{"formula": "In5PAs2Sb2", "sg": "Cm", "case": "-1.2% biaxial strain in the (010) plane", "xc": "PET-OMat-S (machine-learned potential)", "average volume per atom [Å³/atom]": 31.0}
{"formula": "SnGeO₂", "sg": "No. 129", "case": "-3% biaxial strain in the (001) plane", "xc": "r²SCAN+rVV10", "average volume per atom [Å³/atom]": 14.7}
{"formula": "ZnMgO₂", "sg": "No. 6", "xc": "rigid-ion Morse (force field)", "average volume per atom [Å³/atom]": 11.8}
{"formula": "TiCo₂MnO₆", "sg": "No. 146", "xc": "DFT (PBEsol)", "average volume per atom [Å³/atom]": 9.5}
{"formula": "TiO2", "sg": "P3221", "experiment": "TiO2 (P42/mnm): volume = 10.41 Å³/atom (diffraction)", "xc": "DFT (PBE)", "average volume per atom [Å³/atom]": 20.2}
{"formula": "TaBiCa₂O₆", "sg": "No. 87", "xc": "MACE-MPA-0 (machine-learned potential)", "average volume per atom [Å³/atom]": 14.6}
{"formula": "Al₃ScZn₂O₈", "sg": "No. 8", "xc": "DFT (PBE)", "average volume per atom [Å³/atom]": 10.5}
{"formula": "Ni₂RuSi₆", "sg": "No. 164", "xc": "MACE-MPA-0 (machine-learned potential)", "average volume per atom [Å³/atom]": 14.0}
{"formula": "AlTiBi₂O₆", "sg": "No. 225", "case": "at 3 GPa", "xc": "DFT (PBE)", "average volume per atom [Å³/atom]": 11.5}
{"formula": "MoWV₂S₈", "sg": "No. 187", "xc": "rev-vdW-DF2", "average volume per atom [Å³/atom]": 17.5}
{"formula": "B19 PdTi", "sg": "No. 51", "experiment": "PdTi (Pm-3m): volume = 16.08 Å³/atom (diffraction)", "xc": "PET-MAD-S 1.6 (machine-learned potential)", "average volume per atom [Å³/atom]": 15.4}
{"formula": "GeSiO₄", "sg": "No. 65", "case": "-1.5% biaxial strain in the (001) plane", "xc": "rigid-ion Morse (force field)", "average volume per atom [Å³/atom]": 8.7}
{"formula": "Ag3Sn", "sg": "P-6m2", "case": "at 2.5 GPa", "experiment": "Ag3Sn (Pmmn) at ambient pressure: volume = 18.49 Å³/atom (diffraction)", "xc": "PBE+D3", "average volume per atom [Å³/atom]": 18.8}
{"formula": "InFe₂", "sg": "No. 65", "xc": "PET-OMat-S (machine-learned potential)", "remark": "not the ground state", "average volume per atom [Å³/atom]": 14.9}
{"formula": "NiPtSi₂", "sg": "No. 31", "case": "-1.6% biaxial strain in the (100) plane", "xc": "SevenNet-l3i5 (machine-learned potential)", "average volume per atom [Å³/atom]": 13.7}
{"formula": "In2O3", "sg": "R3m", "experiment": "In2O3 (R-3c): volume = 12.61 Å³/atom (diffraction)", "xc": "optB88-vdW", "average volume per atom [Å³/atom]": 14.0}
{"formula": "cubic perovskite Rh₃YB", "experiment": "volume = 14.44 Å³/atom (diffraction)", "xc": "DFT (PBEsol)", "average volume per atom [Å³/atom]": 14.3}
{"formula": "wurtzite HgS", "experiment": "HgS (F-43m): volume = 25.05 Å³/atom (diffraction)", "xc": "CHGNet 0.3.0 (machine-learned potential)", "average volume per atom [Å³/atom]": 27.0}
{"formula": "Sn", "sg": "No. 220", "experiment": "Sn (I41/amd): volume = 27.06 Å³/atom (298 K, diffraction)", "xc": "DFT (PBEsol)", "average volume per atom [Å³/atom]": 26.8}
{"formula": "MgGe₂ZnO₄", "sg": "No. 156", "xc": "DFT (PBEsol)", "average volume per atom [Å³/atom]": 13.9}
{"formula": "NiBiO₃", "sg": "No. 161", "case": "+1% biaxial strain in the (0001) plane", "xc": "PET-OMAD-S (machine-learned potential)", "average volume per atom [Å³/atom]": 11.2}
{"formula": "NiMoP", "sg": "No. 189", "experiment": "volume = 12.24 Å³/atom (diffraction)", "xc": "PET-OMat-S (machine-learned potential)", "average volume per atom [Å³/atom]": 12.3}
{"formula": "Sn₃Si₄Ge₇", "sg": "No. 8", "xc": "DFT (PBE)", "average volume per atom [Å³/atom]": 25.3}
{"formula": "ReTe₂", "sg": "No. 194", "xc": "DFT-LDA", "average volume per atom [Å³/atom]": 24.1}